DFT results

When HgSe [No. 154] is calculated with DFT (PBE) (remark: doubtful), the calculated density is 7.770 g cm⁻³ and the unit-cell parameter a is 4.556 angstrom. Experiment gives HgSe (F-43m) a density of 8.25 g/cm³ (300 K).
When K₂S₃ [No. 62] is calculated with DFT (PBEsol), the calculated density is 2.197 g cm⁻³, the mean NN distance is 2.503 angstrom, the unit-cell parameter a is 13.48 angstrom, the b is 9.088 angstrom, the c-axis length is 4.304 angstrom and the average distance from the S site to its first coordination shell is 2.104 angstrom. As measured, K2S3 (Cmc21) has a density of 2.12 g/cm³ (directly measured, not X-ray density).
We ran DFT (PBEsol) on PbSrF₂I₂ [No. 166] and found that its calculated density is 5.616 g cm⁻³, its mean NN distance is 2.835 angstrom, its unit-cell parameter a is 4.102 angstrom, its c-axis length is 35.71 angstrom and its Pb-site bond length averaged over the 6 nearest neighbours is 3.162 angstrom.
When Fe₃CoPt₈ [No. 10] is calculated with DFT-LDA (remark: not the ground state), the calculated density is 18.08 g cm⁻³, the mean NN distance is 2.625 angstrom, the unit-cell parameter a is 5.372 angstrom, the b is 3.790 angstrom, the c-axis length is 8.485 angstrom and the lattice angle β of the conventional cell is 108.2 °.
When AuAg₂ [No. 225] is calculated with DFT (PBEsol), the calculated density is 11.23 g cm⁻³, the mean NN distance is 2.706 angstrom, the unit-cell parameter a is 6.249 angstrom and the Ag-site bond length averaged over the 4 nearest neighbours is 2.706 angstrom.
When ZrWSi₂ [No. 47] is calculated with DFT (PBEsol), the calculated density is 8.736 g cm⁻³, the mean NN distance is 2.625 angstrom, the unit-cell parameter a is 3.474 angstrom, the b is 3.936 angstrom, the c-axis length is 4.605 angstrom and the W-site bond length averaged over the 12 nearest neighbours is 2.846 angstrom.
We ran DFT (PBE) on MgZn2PSb [P4mm] and found that its calculated density is 4.572 g cm⁻³, its mean NN distance is 2.677 angstrom, its unit-cell parameter a is 4.007 angstrom, its c-axis length is 6.963 angstrom and its Mg-site bond length averaged over the 5 nearest neighbours is 2.900 angstrom.
We ran DFT (PBE) on cubic CoZrF₆ [No. 225] and found that its calculated density is 3.263 g cm⁻³, its mean NN distance is 2.027 angstrom, its unit-cell parameter a is 8.131 angstrom and its Co-site bond length averaged over the 6 nearest neighbours is 2.041 angstrom. In the lab, it shows a = 7.989 Å (diffraction).
When RuRhBr₆ [No. 162] is calculated with PBE+D3(BJ), the calculated density is 5.313 g cm⁻³, the mean NN distance is 2.500 angstrom, the unit-cell parameter a is 6.390 angstrom, the c-axis length is 6.040 angstrom and the Rh-site bond length averaged over the 6 nearest neighbours is 2.499 angstrom.
When Ni₂AuInSb [No. 156] is calculated with DFT (PBEsol), the calculated density is 10.95 g cm⁻³, the mean NN distance is 2.578 angstrom, the unit-cell parameter a is 4.230 angstrom, the c-axis length is 5.389 angstrom and the Au-site bond length averaged over the 11 nearest neighbours is 2.846 angstrom.
We ran DFT (PBEsol) on BaCo₂PAs [No. 107] and found that its calculated density is 6.631 g cm⁻³, its mean NN distance is 2.430 angstrom, its unit-cell parameter a is 3.788 angstrom, its c-axis length is 12.60 angstrom and its Co-site bond length averaged over the 4 nearest neighbours is 2.245 angstrom.
We ran DFT (PBE) on Ta3WVC5 [R3m] and found that its calculated density is 13.04 g cm⁻³, its mean NN distance is 2.191 angstrom, its unit-cell parameter a is 3.120 angstrom, its c-axis length is 37.95 angstrom and its W-site bond length averaged over the 6 nearest neighbours is 2.189 angstrom.
When Ga₂S₃ [No. 167] is calculated with DFT (PBE), the calculated density is 4.153 g cm⁻³, the mean NN distance is 2.429 angstrom, the unit-cell parameter a is 6.225 angstrom, the c-axis length is 16.85 angstrom and the Ga-site bond length averaged over the 6 nearest neighbours is 2.494 angstrom. Experimentally, Ga2S3 (monoclinic, wurtzite superstructure, Cc) has a density of 3.77 g/cm³.
We ran PBE+D3(BJ) on alpha-BiI [No. 12] (C2/m configuration 2 prior to optimization) and found that its calculated density is 7.132 g cm⁻³, its mean NN distance is 3.088 angstrom, its unit-cell parameter a is 14.37 angstrom, its b is 4.380 angstrom, its c-axis length is 19.91 angstrom and its lattice angle β of the conventional cell is 92.66 °.
We ran DFT (PBEsol) on Mo₂TiNbN₄ [No. 47] and found that its calculated density is 8.158 g cm⁻³, its mean NN distance is 2.123 angstrom, its unit-cell parameter a is 3.025 angstrom, its b is 4.297 angstrom, its c-axis length is 6.088 angstrom and its Mo-site bond length averaged over the 6 nearest neighbours is 2.147 angstrom.
When MgCd₂S₃ [No. 71] is calculated with DFT (PBEsol), the calculated density is 5.017 g cm⁻³, the mean NN distance is 2.646 angstrom, the unit-cell parameter a is 3.777 angstrom, the b is 5.339 angstrom, the c-axis length is 11.33 angstrom and the S-site bond length averaged over the 6 nearest neighbours is 2.671 angstrom.
We ran DFT (PBE) on zinc-blende AlP [No. 216] (biaxially strained by +0.8% in the (110) plane) and found that its calculated density is 2.281 g cm⁻³, its mean NN distance is 2.389 angstrom, its shortest Al–neighbor distance in the first coordination shell is 2.389 angstrom, its d_max from Al to its first coordination shell is 2.397 angstrom and its strain along the (110) plane normal is -0.469 %. As measured, unstrained AlP (cubic, F-43m) has a density of 2.4 g/cm³ (300 K).
We ran DFT (PBEsol) on spinel MgY₂S₄ and found that its calculated density is 3.257 g cm⁻³, its mean NN distance is 2.547 angstrom, its unit-cell parameter a is 11.04 angstrom and its Y-site bond length averaged over the 6 nearest neighbours is 2.710 angstrom. As measured, MgY2S4 (α, Yb3S4 type, Pnma) has a density of 3.64 g/cm³ (low-temperature modification, X-ray).
When AgBiS₂ [No. 141] is calculated with DFT (PBEsol), the calculated density is 7.377 g cm⁻³, the mean NN distance is 2.767 angstrom, the unit-cell parameter a is 5.542 angstrom, the c-axis length is 11.17 angstrom and the closest interatomic contact involving bismuth is 2.771 angstrom. In the lab, AgBiS2 (matildite, P-3m1) shows a density of 6.9 g/cm³.
When Pt₂SSe₃ [No. 1] is calculated with PBE+D3(BJ), the calculated density is 9.509 g cm⁻³ and the mean NN distance is 2.466 angstrom.
We ran DFT (PBE) on Be₅Zr [No. 191] and found that its calculated density is 3.629 g cm⁻³, its mean NN distance is 2.250 angstrom, its unit-cell parameter a is 4.564 angstrom, its c-axis length is 3.457 angstrom and its Zr-site bond length averaged over the 18 nearest neighbours is 2.787 angstrom. Experiment gives Be5Zr (P6/mmm) a density of 3.598 g/cm³ (X-ray density) and a = 4.564, c = 3.485 Å (CaCu5 type).
When Be₂ZnCd₃S₆ [No. 1] is calculated with DFT (PBEsol), the calculated density is 4.297 g cm⁻³, the mean NN distance is 2.224 angstrom, the unit-cell parameter a is 6.616 angstrom, the b is 6.621 angstrom, the c-axis length is 6.657 angstrom and the average distance from the S site to its first coordination shell is 2.333 angstrom.
We ran DFT (PBE) on zinc-blende InBi (biaxially strained by -2.4% in the (110) plane) and found that its calculated density is 6.859 g cm⁻³, its mean NN distance is 2.933 angstrom, its shortest In–neighbor distance in the first coordination shell is 2.933 angstrom, its d_max from In to its first coordination shell is 2.954 angstrom and its strain along the (110) plane normal is 2.193 %.
When MgHgTe₂ [No. 227] is calculated with r2SCAN meta-GGA, the calculated density is 7.187 g cm⁻³, the mean NN distance is 3.003 angstrom and the unit-cell parameter a is 12.11 angstrom.
When Pt2GeSi [P21] is calculated with DFT (PBE), the calculated density is 12.08 g cm⁻³, the mean NN distance is 2.460 angstrom, the unit-cell parameter a is 4.900 angstrom, the b is 4.649 angstrom, the c-axis length is 6.012 angstrom and the lattice angle β of the conventional cell is 99.80 °.
When Ta₄Ru₂C₃N₃ [No. 189] is calculated with DFT (PBEsol), the calculated density is 13.23 g cm⁻³, the mean NN distance is 2.185 angstrom, the unit-cell parameter a is 5.063 angstrom, the c-axis length is 5.674 angstrom and the Ru-site bond length averaged over the 6 nearest neighbours is 2.250 angstrom.
When AgCuPdSn [No. 216] is calculated with DFT (PBEsol), the calculated density is 10.35 g cm⁻³, the mean NN distance is 2.744 angstrom, the unit-cell parameter a is 6.337 angstrom and the Pd-site bond length averaged over the 8 nearest neighbours is 2.744 angstrom.
When Pt₅S₄ [No. 14] is calculated with r2SCAN meta-GGA, the calculated density is 12.06 g cm⁻³, the mean NN distance is 2.357 angstrom, the unit-cell parameter a is 6.434 angstrom, the b is 4.488 angstrom, the c-axis length is 10.74 angstrom and the lattice angle β of the conventional cell is 101.6 °.
When SiC [No. 194] is calculated with r2SCAN meta-GGA, the calculated density is 4.010 g cm⁻³, the mean NN distance is 2.025 angstrom, the unit-cell parameter a is 2.856 angstrom, the c-axis length is 4.702 angstrom and the closest interatomic contact involving silicon is 2.025 angstrom. In the lab, SiC (α, P63mc) shows a density of 3.17 g/cm³ (ceramic, sintered with B and Al additions, about 99% dense).
When Sn₂Ge₅Si [No. 40] is calculated with DFT (PBEsol), the calculated density is 5.175 g cm⁻³, the mean NN distance is 2.480 angstrom, the unit-cell parameter a is 8.305 angstrom, the b is 8.317 angstrom and the c-axis length is 11.68 angstrom.
We ran DFT (PBEsol) on GeO₂ [No. 141] and found that its calculated density is 5.508 g cm⁻³, its mean NN distance is 1.878 angstrom, its unit-cell parameter a is 3.722 angstrom, its c-axis length is 9.107 angstrom and its Ge-site bond length averaged over the 6 nearest neighbours is 1.895 angstrom. Experiment gives GeO2 (phase not stated) a density of 4.25 g/cm³.
We ran DFT (PBEsol) on Li₂VNbO₆ [No. 148] and found that its calculated density is 4.295 g cm⁻³, its mean NN distance is 1.906 angstrom, its unit-cell parameter a is 5.094 angstrom, its c-axis length is 13.09 angstrom and its V-site bond length averaged over the 6 nearest neighbours is 1.868 angstrom.